Computed values

Formula	Space group	System	Theory	Remark	Result	measured
CdSiN2	P-6m2	on the lattice of ZnSiN2	PBE+D3(BJ)	-	density of states within about 0.2 eV of the Fermi level 0.341 states/eV per atom; mean Fermi velocity 5.627 10⁵ m/s	-
CoSi	F-43m	-	DFT-r2SCAN	-	density of states within about 0.2 eV of the Fermi level 0.460 states/eV per atom; energy relative to the P213 structure 1032 meV/atom	-
S4SnTi	C2/m	-	LAK	doubtful	density of states within about 0.2 eV of the Fermi level 0.059 states/eV per atom	-
Pd (palladium)	-	-	DFT-PBE	-	density of states within about 0.2 eV of the Fermi level 2.230 states/eV per atom; mean Fermi velocity 2.782 10⁵ m/s; shear modulus (Hill average) 43.21 GPa; Young's modulus (Hill average) 119.4 GPa; elastic constant C11 200.5 GPa; elastic constant C12 153.1 GPa	shear modulus = 44.1 GPa (polycrystal, 293 K), Young's modulus = 121 GPa, C11 = 224 GPa (single crystal, 298 K), C12 = 176 GPa (single crystal, 300 K)
PdPt2Si4Ti	Pm	-4.5% biaxial strain parallel to (001), zero out-of-plane strain	DFT (LDA)	-	density of states within about 0.2 eV of the Fermi level 0.546 states/eV per atom; energy relative to the unstrained cell 83.80 meV/atom; mean in-plane stress, positive in tension -22.58 GPa	-
wüstite (iron monoxide)	-	-	DFT-PBEsol	-	density of states within about 0.2 eV of the Fermi level 0.629 states/eV per atom; mean Fermi velocity 3.266 10⁵ m/s; spin polarisation near the Fermi level -95.20 %; largest spin moment on one atom 3.524 μB	ordered moment = 4.03 μB (for Fe, for the composition Fe₀.₉₉O, at 8 K, by neutron diffraction, on a powder)
Ag3Au2Zr3	Pmm2	-	DFT (LDA)	-	density of states within about 0.2 eV of the Fermi level 0.592 states/eV per atom	-
CSi3	R3m	uniaxial strain ∥ [1-100]: -1.5%	DFT (LDA)	-	density of states within about 0.2 eV of the Fermi level 0.208 states/eV per atom; mean Fermi velocity 8.196 10⁵ m/s; energy relative to the unstrained cell 0.832 meV/atom; uniaxial stress, positive in tension -1.698 GPa	-
GaInSe2	P4/mmm	-	DFT-PBEsol	-	density of states within about 0.2 eV of the Fermi level 0.393 states/eV per atom; mean Fermi velocity 8.023 10⁵ m/s; shear modulus (Hill average) 21.61 GPa; Young's modulus (Hill average) 58.19 GPa; elastic constant C11 91.91 GPa; elastic constant C12 55.43 GPa	-
PtNi3GeSi3	Pm	-	DFT-PBEsol	-	density of states within about 0.2 eV of the Fermi level 0.285 states/eV per atom	-
I2Ni2OS	Pmm2	-	DFT-r2SCAN	-	density of states within about 0.2 eV of the Fermi level 0.507 states/eV per atom	-
Ni2W3	Immm	with the lattice vectors of Fe3Ni2	DFT-PBE	-	density of states within about 0.2 eV of the Fermi level 0.727 states/eV per atom	-
TaSi4CGe4	Imm2	-	vdW-DF-C09	-	density of states within about 0.2 eV of the Fermi level 0.403 states/eV per atom	-
GePd2Pt2Si3	Pm	P = 15 GPa	DFT-PBEsol	-	density of states within about 0.2 eV of the Fermi level 0.225 states/eV per atom	-
Hf4N5Sc	I4/m	ε = -3% along [110], all other strain components zero	DFT-PBEsol	-	density of states within about 0.2 eV of the Fermi level 0.248 states/eV per atom; energy relative to the unstrained cell 18.39 meV/atom; uniaxial stress, positive in tension -18.23 GPa	-
Mo2NbSe8Ta	-	atomically thin sheet	DFT-PBE	-	density of states within about 0.2 eV of the Fermi level 0.601 states/eV per atom	-